PBEsol run on ZnRh2Y2 (space group C2/c, #15), (1 0 0) surface, film 4.8 angstroms in thickness finished: calculated bandgap energy = 0.00 eV
PBEsol run on CsICl6 (space group R-3m, #166), (11-20) surface, film 10.0 angstroms in thickness finished: calculated bandgap energy = 2.19 eV
PBEsol run on AgAu2RhMg4 (space group R-3m, #166) finished: calculated bandgap energy = 0.00 eV
HSE12 run on AuFeSb4 (space group P21/c, #14), (0 1 0) surface, film 12.8 angstroms in thickness finished: calculated bandgap energy = 0.00 eV
HSE06 run on MnPbTeO6 (space group P312), (11-20) surface, 7.7 Å film (remark: not the ground state) finished: calculated bandgap energy = 2.66 eV
HSE06 run on MgGeSbAs (space group I212121, #24) finished: calculated bandgap energy = 0.98 eV
HSE06 run on Pd2NiGe4 (space group R-3m), (11-20) surface, 9.6 Å film finished: calculated bandgap energy = 0.00 eV
HSE06 run on GdGa2 (space group P6/mmm), (10-11) surface, 10.8 Å film finished: calculated bandgap energy = 0.00 eV
HISS run on germanium(IV) oxide (GeO2) (space group C2/m, #12), (0 0 1) surface, film 15.1 angstroms in thickness finished: calculated bandgap energy = 5.65 eV [lab value: bulk GeO2 (rutile, P42/mnm): band gap = 4.68 eV]
HSE06 run on Ga5NP3As (space group R3m, #160), (11-20) surface, film 7.5 angstroms in thickness finished: calculated bandgap energy = 1.94 eV
HSE06 run on ordered ZnS0.6Se0.4 (space group Imm2, #44), (1 0 0) surface, film 7.7 angstroms in thickness finished: calculated bandgap energy = 3.37 eV
optB86b-vdW run on LaSb (space group P4/mmm), (110) surface, 11.7 Å film finished: calculated bandgap energy = 0.00 eV [lab value: bulk LaSb (NaCl type, Fm-3m): band gap = 0 eV (a metal, no gap)]
PBEsol run on NiAgCu5 (space group I4mm), (100) surface, 5.3 Å film finished: calculated bandgap energy = 0.00 eV
r2SCAN+rVV10 run on CoZr2Sc (space group Pnma, #62), (1 0 0) surface, film 9.2 angstroms in thickness finished: calculated bandgap energy = 0.00 eV
PBEsol+DMFT run on SnV4C2Se (space group P-6m2, #187), (11-20) surface, film 4.6 angstroms in thickness finished: calculated bandgap energy = 0.00 eV
r²SCAN run on ordered NbW0.5Mo0.5 (space group P4/mmm, #123), (1 1 0) surface, film 9.0 angstroms in thickness finished: calculated bandgap energy = 0.00 eV
sX-LDA run on copper antimony disulphide (CuSbS2) (space group C2/c, #15), (1 1 0) surface, film 14.7 angstroms in thickness finished: calculated bandgap energy = 0.71 eV [lab value: bulk CuSbS2 (Pnma): band gap = 1.5 eV (approximate)]
r²SCAN run on SnRh2 (space group Pnma, #62), (1 1 0) surface, film 10.0 angstroms in thickness finished: calculated bandgap energy = 0.00 eV
r2SCAN-L run on PdLiH (space group P4/mmm, #123), (1 1 0) surface, film 21.4 angstroms in thickness finished: calculated bandgap energy = 0.00 eV
HSE06 run on GdSr2O4 (space group Pbam, #55), (0 1 0) surface, film 15.1 angstroms in thickness (remark: doubtful) finished: calculated bandgap energy = 0.49 eV
HISS run on Na3H2I, thin film exposing the (100) face, slab thickness of about 9 Å, indexed in the ordered cell, Na atoms nearest the surface replaced with Rb finished: calculated bandgap energy = 3.93 eV
r2SCAN+rVV10 run on Al3V4 (space group I4/mmm, #139), (1 0 0) surface, film 7.8 angstroms in thickness finished: calculated bandgap energy = 0.00 eV
PBEsol run on Cu2AgAu2Pd2 (space group C2/m, #12), (0 0 1) surface, film 11.8 angstroms in thickness finished: calculated bandgap energy = 0.00 eV
r²SCAN run on Mg2Zn2CdO5 (space group Imm2) finished: calculated bandgap energy = 1.65 eV
HSE06 run on TaHfCN (space group P3m1, #156), (11-20) surface, film 9.3 angstroms in thickness finished: calculated bandgap energy = 0.00 eV
r²SCAN run on CaLa2Ni4Ga2 (space group C2/m), (010) surface, 6.2 Å film finished: calculated bandgap energy = 0.00 eV
r²SCAN run on Zr3N2 (space group R3m), (11-20) surface, 8.0 Å film finished: calculated bandgap energy = 0.00 eV
PBEsol run on Sn2Ge3Si (space group Cm) finished: calculated bandgap energy = 0.00 eV
MS-PBEl run on Rh2WMg (space group P4/mmm, #123), (1 1 0) surface, film 6.1 angstroms in thickness finished: calculated bandgap energy = 0.00 eV
HSE06 run on TaTi2ZrN (space group P4/mmm, #123) finished: calculated bandgap energy = 0.00 eV
SCAN+rVV10 run on platinum disulphide (PtS2) (space group Pbca, #61), 2D slab, 2 monolayers finished: calculated bandgap energy = 1.94 eV [lab value: PtS2 (1T layered, P-3m1): band gap = 1.03 eV (few layers, film, 3.8 nm, 77 K, STS)]
r²SCAN run on Al2SrTe4 (space group I422, #97), (1 0 0) surface, film 4.1 angstroms in thickness finished: calculated bandgap energy = 2.57 eV